First-principles data

Compound & Symmetry & experimental value & Theory & Result \\
\hline
tetragonal RbHgF3 & I4/mcm & RbHgF3 (Pm-3m): volume 17.86 Å³/atom (diffraction) & r2SCAN & mean atomic volume 18.2 Å³/atom \\
tetragonal CsLiZnSe2 & I-4m2 & - & r²SCAN+rVV10 & total (electronic + ionic) dielectric constant 8.9 \\
tetragonal BaPoO3 & P4/mbm & - & HSE06 & magnetic moment per atom 0.00 μ_B/atom \\
Cs3RhCl2F4 & I4/m & - & HSE06 & calculated Eg^dir 3.68 eV \\
orthorhombic CaMgHg & Pnma & - & r2SCAN & spectral bandwidth of optical hyperbolicity 0.00 eV; C*ab 6; CIE L* 89; a* value -2; CIELAB b* 6; minimum ħω_p over polarizations 3.60 eV \\
orthorhombic V6Si5 & Ibam & - & r2SCAN & magnetic moment per atom 0.12 μ_B/atom \\
monoclinic Cd(NO3)Br & Pc & - & at 0 K, r²SCAN+rVV10 & maximum rij^S 17.38 pm/V; largest n³r at constant strain 90.1 pm/V; constant-strain n³r normalised by the permittivity along the field for the most favourable direction 7.69 pm/V \\
orthorhombic TiCoP & Pnma & - & r2SCAN & degree of current spin polarization (negative when minority-spin dominated) 0.0 %; minimum plasma frequency over all directions 0.95 eV; highest Drude plasma frequency along any direction 1.15 eV; ρλ product 92.0 10⁻¹⁶ Ω m²; ρλ along the best axis 76.7 10⁻¹⁶ Ω m²; ρ × λ (worst-case axis) 103.6 10⁻¹⁶ Ω m² \\
RaOs4Sb12 & Im-3 & - & PBEsol, quasi-harmonic to first order & average linear thermal expansion coefficient at 300 K (PBEsol) 8.0 ppm/K; mean linear CTE (300–1000 K, PBEsol) 8.4 ppm/K; thermodynamic Gruneisen parameter γth from PBEsol at T = 300 K 1.51; PBEsol temperature derivative of pressure at constant volume at 300 K 2.55 MPa/K \\
orthorhombic Cs2PdTeSe & Imm2 & - & r²SCAN+rVV10 & mass density 5.53 g/cm3; energy above the convex hull of competing phases 12 meV atom⁻¹; cohesive energy 3.26 eV/atom \\
trigonal K2SrCu & P-3m1 & - & r2SCAN & mean atomic volume 50.3 Å³/atom \\
rhombohedral ScAl2CON & R-3m & - & r2SCAN & ΔEf -1.81 eV/atom \\